{"formula": "rock-salt USb", "xc": "r2SCAN meta-GGA", "density of states within about 0.2 eV of the Fermi level [states/eV per atom]": 1.072, "mean Fermi velocity [10⁵ m/s]": 1.460, "spin polarisation near the Fermi level [%]": 83.81, "largest spin moment on one atom [μB]": 2.736, "lab value": "ordered moment 2.82 μB (for U, antiferromagnetic)"}
{"formula": "Ba3HfTi2O9", "sg": "Amm2", "case": "-0.75% biaxial strain in the (010) plane", "xc": "r2SCAN meta-GGA", "longest distance from Hf to its first shell of neighbours [Å]": 2.088, "strain normal to the (010) plane [%]": 0.395}
{"formula": "cubic Na3SbS4", "xc": "HSE06 hybrid DFT", "calculated smallest direct gap [eV]": 3.010}
{"formula": "CV2", "sg": "P-3m1", "xc": "HSE06 hybrid DFT", "volume [Å³/atom]": 10, "lab value": "CV2 (Pbcn): volume 10.99 Å³/atom (diffraction)"}